Mn2CrWO6 (manganese chromium tungsten oxide) (space group P1, triclinic)
functional: r²SCAN+U
mean atomic volume: 11 Å³/atom

BaCu2S2 (barium copper sulfide) (space group P-3m1, trigonal)
functional: DFT (r2SCAN)
mean atomic volume: 20 Å³/atom
measured: BaCu2S2 (Pnma): volume 19.51 Å³/atom (diffraction)

K5Cu4O9 (potassium copper oxide) (space group Immm, orthorhombic)
functional: DFT (r2SCAN)
mean atomic volume: 18 Å³/atom

LiCaF3 (lithium calcium fluoride) (space group Pnma, orthorhombic)
functional: DFT-PBE
mean atomic volume: 11 Å³/atom

SrIrIn2 intermetallic (space group Cmcm, orthorhombic)
functional: DFT (r2SCAN)
mean atomic volume: 24 Å³/atom

BaCd(SO4)2 (space group P321)
functional: hybrid DFT (HSE06)
mean atomic volume: 15 Å³/atom

BaLiI2Br (space group Cmcm, orthorhombic)
functional: DFT (r2SCAN)
mean atomic volume: 37 Å³/atom

ReOs3B2 (rhenium osmium boride) (space group P3m1, trigonal)
functional: DFT (r2SCAN)
mean atomic volume: 12 Å³/atom

TlPaF6 (thallium protactinium fluoride) (space group P4_2/m, tetragonal)
functional: DFT (r2SCAN)
mean atomic volume: 18 Å³/atom

TaZnAl intermetallic (space group P4_122, tetragonal)
functional: DFT (r2SCAN)
mean atomic volume: 15 Å³/atom

Li2TiN2 (space group P-3m1)
functional: DFT (r2SCAN)
mean atomic volume: 9 Å³/atom

ordered W0.5Mo0.5O3 (space group P2_1/c, monoclinic)
functional: DFT (r2SCAN)
mean atomic volume: 13 Å³/atom

Ag5Bi3O12 (silver bismuth oxide) (space group R-3, rhombohedral)
functional: DFT (r2SCAN)
mean atomic volume: 14 Å³/atom

Zr4CoNi5Sn4 intermetallic (space group P-42m, tetragonal)
functional: DFT-PBEsol
mean atomic volume: 17 Å³/atom

pyrochlore Ti2Lu2O7 (space group Fd-3m, cubic)
functional: hybrid DFT (HSE06)
mean atomic volume: 11 Å³/atom

K2Mn2V9O17 (potassium manganese vanadium oxide) (space group P2_1/m, monoclinic)
functional: r²SCAN+U
mean atomic volume: 12 Å³/atom

Hg2FeWO6 (mercury iron tungsten oxide) (space group C2/m, monoclinic)
functional: r²SCAN+U
mean atomic volume: 17 Å³/atom

BeMoO4 (beryllium molybdenum oxide) (space group I-4, tetragonal)
functional: r²SCAN+U
mean atomic volume: 19 Å³/atom

bowieite (Rh2S3)
functional: DFT (r2SCAN)
mean atomic volume: 16 Å³/atom
measured: volume 15.54 Å³/atom (diffraction)

RbAg intermetallic (space group Fm-3m, cubic)
functional: r²SCAN+rVV10
mean atomic volume: 45 Å³/atom

CuSr2TeO6 (space group I4/m, tetragonal)
functional: DFT (r2SCAN)
mean atomic volume: 13 Å³/atom
measured: volume 12.49 Å³/atom (diffraction)

BaFe2S3 (space group Cmcm)
functional: DFT-PBEsol
mean atomic volume: 19 Å³/atom
measured: volume 21.70 Å³/atom (diffraction)

TeI2 (space group Pbca, orthorhombic)
functional: r²SCAN+rVV10
mean atomic volume: 42 Å³/atom

MoBaO3Cl2 (space group P1, triclinic)
functional: r²SCAN+rVV10
mean atomic volume: 20 Å³/atom

AgTiF6 (silver titanium fluoride) (space group P-1, triclinic)
functional: DFT (r2SCAN)
mean atomic volume: 14 Å³/atom
measured: volume 14.10 Å³/atom (diffraction)

PtBr2 (platinum bromide) (space group Pnnm, orthorhombic)
functional: r²SCAN+rVV10
mean atomic volume: 26 Å³/atom

Ca2NBr (space group R-3m)
functional: r²SCAN+rVV10
mean atomic volume: 20 Å³/atom

Er6Y2Se7 (space group Fm-3m)
functional: DFT (r2SCAN)
mean atomic volume: 24 Å³/atom

KCaMnO4 (space group Fdd2)
functional: DFT (r2SCAN)
mean atomic volume: 15 Å³/atom

ReBaO3Cl3 (space group Cc, monoclinic)
functional: r²SCAN+rVV10
mean atomic volume: 22 Å³/atom

chalcopyrite CuInSe2 (space group I-42d)
functional: DFT-PBE
mean atomic volume: 25 Å³/atom
measured: volume 24.26 Å³/atom (diffraction)

Cu2CoO4 (space group Fd-3m)
functional: DFT (r2SCAN)
mean atomic volume: 10 Å³/atom